Computed values

At the BEEF-vdW level, Ca3Ga2Ge2 (space group #71) shows a DOS within ~0.2 eV of EF of 0.259 states/eV per atom. At the r2SCAN meta-GGA level, Ni3Ti-type ZrPd3 shows an atomic volume of 16 Å3/atom. As measured, ZrPd3 (P63/mmc) has a volume of 15.74 Å³/atom (diffraction). At the MACE-MPA-0 (machine-learned potential) level, Pb substituting for Al in Ba2Mg3Al (space group R-3m) (1 in 4) shows an energy of substitution of -0.9 eV. According to HSE06 hybrid DFT, Pt2AuAg8 (space group #12) has a theoretical band gap Eg of 0.0 eV. At the HSEsol level, neutral V_Ga (site 5 of 8) in a sheet of Ga4Te2SeS (supercell size: 32 atoms) shows a theoretical largest spacing between adjacent energy levels near the Fermi level of 1.652 eV, a theoretical energy separation between the highest filled and lowest empty states of 0.190 eV, a net μ_spin per cell of 1 μB and a highest spin moment of any atom of 0.347 μB. At the v2-sregTM level, the (010) surface of AcLaS4 (space group Cm) (7.7 Å film) shows an ionization energy of 4.5 eV. According to r2SCAN+SOC, Ba2PI(11-20) (space group #166) (d_slab = 7.0 Å) (remark: doubtful: it includes the strain energy of another functional's geometry) has a γ_surf of 0.6 J/m2. At the r2SCAN+D3(BJ) level, Hf4SnS10 (space group #12) shows a theoretical minimum direct band gap of 1.479 eV. At the HSE06 hybrid DFT level, ordered Ba2.5Ca0.5Mg2(101) (space group #123) (d_slab = 16.7 Å) shows a theoretical band gap Eg of 0.0 eV. According to r2SCAN meta-GGA, MgIn2Ga(110) (space group #119) (d_slab = 6.6 Å) has a DOS within ~0.2 eV of EF of 0.426 states/eV per atom. At the r2SCAN+rVV10 level, δ′-NbN (space group #194) shows a DOS within ~0.4 eV of EF of 0.187 states/eV per atom. According to SOGGA, Ag_Au (4-fold site) in Ca2PdAu3Ga4 (space group #21) (1 out of 9) has a DOS within ~0.4 eV of EF of 0.416 states/eV per atom. According to PBEsol+D3, Zn3SnSi2O9 (space group C2) (remark: doubtful: it includes the strain energy of another functional's geometry) has a mixing enthalpy with respect to Amm2 ZnSiO3 and Amm2 ZnSnO3 of -5.728 meV per atom. At the EAM (force field) level, Fe5Co2Ni5 (space group #12) shows a Debye temperature from elastic constants of 368.8 K. According to r2SCAN meta-GGA, neutral Sn_Pt (site 2 of 5) in Pt12GaSn3 (space group #123) (supercell size: 32 atoms) has an average outward movement of the atoms coordinating the defect site of -0.012 Å and a largest displacement of a host atom of 0.039 Å. At the DFT (PBEsol) level, Ta2Nb4VN7 (space group #187) shows a bulk modulus B0 of 344 GPa. According to r2SCAN meta-GGA, Ba substituting for Sr (site 2 of 2) in Sr3Cu4As4 (space group P-3m1) (1 in 9) has a unit cell dimension a of 4.180 Å, a c lattice constant of 15.87 Å, an average bond length at the dopant site (12 nearest neighbors) of 3.355 Å and a relative variation of the volume per atom of 1.237 %. According to HSE06 hybrid DFT, the (101) surface of Cr2CoB2 (space group P4/mbm) (9.1 Å film) has a DOS within ~0.2 eV of EF of 0.179 states/eV per atom, a spin polarization ratio near the Fermi energy of 13.59 % and a highest spin moment of any atom of 3.363 μB. According to PBEsol+D3, ordered In0.5Al0.5Sb(100) (space group #115) (d_slab = 20.2 Å) has an ionization energy of 4.5 eV. At the HSE06+D3 level, LiYI4 (space group P2/m) shows an atomic volume of 38 Å3/atom. At the HSE06 hybrid DFT level, AuAg2SiSe4 (space group #121) shows a DOS within ~0.2 eV of EF of 0.570 states/eV per atom. According to mTASK, imiterite Ag2HgS2(010) (d_slab = 3.9 Å) has an EA of 2.7 eV. At the DFT-LDA level, Fe_Co (next to 2 Cu and 6 Sn) in Co2AuCu3Sn6 (space group #149) (1 out of 6) (remark: doubtful: it includes the strain energy of another functional's geometry) shows an energy of substitution of 0.5 eV. At the vdW-DF2 level, neutral V_Se (site 1 of 2) in KBiSe2 (space group #160) (28-atom cell, μi = μi(pure element)) shows a formation energy E_f of 2.1 eV. According to HSE06 hybrid DFT, the (110) surface of HgZnO2 (space group I-42d) (5.3 Å film) has a theoretical band gap Eg of 2.9 eV. According to HSE06 hybrid DFT, CaPtGa2(010) (space group #63) (d_slab = 10.1 Å) (remark: doubtful: it includes the strain energy of another functional's geometry) has a γ_surf of 0.8 J/m2. At the r2SCAN+rVV10 level, Sc_Ti in TiIrRhIn (space group #119) (1 out of 8) shows a DOS within ~0.4 eV of EF of 0.288 states/eV per atom. At the PET-MAD-S 1.6 (machine-learned potential) level, LaRhSn3 (space group I4mm) shows a lowest optical phonon frequency at Γ (imaginary shown as negative) of 59.38 1/cm. According to DFT (PBEsol), As_P in LaFe2PN (space group #63) (1 out of 6) (remark: doubtful: the cells may be in different spin or electronic states, so their differences needn't come from the stated change) has a net μ_spin per cell of 0.217 μB. At the rev-vdW-DF2 level, Pb2CdS3(100) (space group #44) (d_slab = 6.3 Å) (remark: doubtful: it includes the strain energy of another functional's geometry) shows a γ_surf of 0.7 J/m2. At the MACE-MPA-0+D3(BJ) (machine-learned potential) level, Hg2SnGeP4 (space group #82) shows an elastic stiffness coefficient c44 of 27.15 GPa, a highest zone-center phonon frequency of the computed cell of 340.0 1/cm, a polycrystalline Poisson's ratio ν (Hill average) of 0.368, a vL (polycrystal) of 4.109 km s⁻¹, a vt (polycrystal) of 1.879 km s⁻¹ and a Debye temperature from elastic constants of 219.9 K. At the HSE12 level, a sheet of InGeTe3 (space group P-31m) (2 layers) shows an effective mass of electrons of 0.34 m₀.